With r2SCAN+rVV10, we obtain for elpasolite NaK2AlF6 a ΔHf of -3.52 eV atom⁻¹.
Calculations on SrCu2O4 [Pmna, No. 53] with DFT-PBEsol yield a ΔHf of -1.31 eV atom⁻¹.
With DFT-PBEsol, we obtain for Na2Fe2OTe2 [I4/mmm, No. 139] a ΔHf of -0.55 eV atom⁻¹.
Calculations on SrMgZn2 [Amm2, No. 38] with r2SCAN+SOC yield a ΔHf of -0.13 eV atom⁻¹.
Calculations on BaAu2BP [I4mm, No. 107] with r2SCAN+D3(BJ)-ATM yield a ΔHf of -0.35 eV atom⁻¹.
With DFT-PBEsol, we obtain for ZrGe [Fm-3m, No. 225] a ΔHf of -0.81 eV atom⁻¹.
With DFT-PBEsol, we obtain for ordered AuNiAs0.5P0.5 [P4mm, No. 99] a ΔHf of -0.08 eV atom⁻¹.
Calculations on ordered Zn0.25Cd0.5Hg0.25S [P-42m, No. 111] with DFT-r2SCAN yield a ΔHf of -0.71 eV atom⁻¹.
Calculations on MoPt3Al2 [P4/mmm, No. 123] with AM05 yield a ΔHf of -0.74 eV atom⁻¹.
With DFT-PBEsol, we obtain for L10 TaIr a ΔHf of -0.59 eV atom⁻¹.
With r2SCAN+SOC, we obtain for Zr2PdP3 [P-4m2, No. 115] a ΔHf of -1.02 eV atom⁻¹.
With DFT (LDA), we obtain for RuGa2 [I4/mmm] (remark: doubtful: it includes the strain energy of another functional's geometry) a ΔHf of -0.35 eV atom⁻¹. When RuGa2 (Fddd) is measured, the formation enthalpy is -123 kJ/mol (powder, high-temperature direct synthesis calorimetry).
Calculations on SrZrSi2O7 [Cmcm, No. 63] with DFT-r2SCAN yield a ΔHf of -3.28 eV atom⁻¹.
With DFT (LDA), we obtain for SrCaPt2Zn [Imm2, No. 44] (remark: doubtful: it includes the strain energy of another functional's geometry) a ΔHf of -0.81 eV atom⁻¹.
With DFT (LDA), we obtain for B-Nb2O5 [C2/c, No. 15] (remark: doubtful: it includes the strain energy of another functional's geometry) a ΔHf of -3.05 eV atom⁻¹. Experimentally, Nb2O5 (phase not stated) has a formation enthalpy of -463.2 kcal/mol, or -2.869 eV/atom (298 K).
Calculations on Ba3AsBr3 [Pm-3m, No. 221] with r2SCAN+D3(BJ) yield a ΔHf of -2.27 eV atom⁻¹.
With DFT-PBEsol, we obtain for Rb4TeSe [P4/mmm] a ΔHf of -1.01 eV atom⁻¹.
Calculations on NaLi2LaSb2 [P-3m1, No. 164] with DFT-PBEsol yield a ΔHf of -0.84 eV atom⁻¹.
Calculations on YMn2Ge2 [I4/mmm, No. 139] with DFT-r2SCAN yield a ΔHf of -0.59 eV atom⁻¹.
Calculations on SrY2Te4 [P2/m] with DFT-PBEsol yield a ΔHf of -1.50 eV atom⁻¹.
Calculations on YAlCO [R-3m, No. 166] with SOGGA yield a ΔHf of -1.65 eV atom⁻¹.
With r2SCAN-L, we obtain for Ag2MnPbSe4 [I-42m] (remark: doubtful: it includes the strain energy of another functional's geometry) a ΔHf of -0.33 eV atom⁻¹.
Calculations on AgZnAlS3 [Cm, No. 8] with PET-OMAD-S (machine-learned potential) yield a ΔHf of -0.76 eV atom⁻¹.
With DFT-HSE06, we obtain for CaLaPdCu [F-43m, No. 216] a ΔHf of -0.48 eV atom⁻¹.
Calculations on NaHCl2 [Pnnm, No. 58] with r2SCAN+D3(BJ)-ATM yield a ΔHf of -1.38 eV atom⁻¹.
With DFT-HSE06, we obtain for Pb2LaTaO6 [R-3, No. 148] a ΔHf of -2.34 eV atom⁻¹.
With DFT-PBEsol, we obtain for KRbNa2ZrS3Se [Cm, No. 8] a ΔHf of -1.30 eV atom⁻¹.
With PET-OMat-S (machine-learned potential), we obtain for ordered NbMo0.5W0.5 [Ama2, No. 40] a ΔHf of 0.06 eV atom⁻¹.
Calculations on In4BiSb2Se [I-42m, No. 121] with DFT-r2SCAN yield a ΔHf of -0.22 eV atom⁻¹.
With RPA@r2SCAN, we obtain for ordered TiIn0.5Al0.5 [P4/mmm, No. 123] a ΔHf of -0.32 eV atom⁻¹.
With r2SCAN+rVV10, we obtain for Mg2PdIn [P4/mmm, No. 123] a ΔHf of -0.39 eV atom⁻¹.
Calculations on Sc2NiP [Amm2] with DFT (LDA) yield a ΔHf of -1.10 eV atom⁻¹.